Simulation summary

| compound | functional | ΔH_f [eV atom⁻¹] | expt. |
|---|---|---|---|
| vulcanite CuTe | r²SCAN | -0.1 | formation enthalpy = -23.19 kJ/mol, or -0.1202 eV/atom (powder, 298 K, high-speed emf) |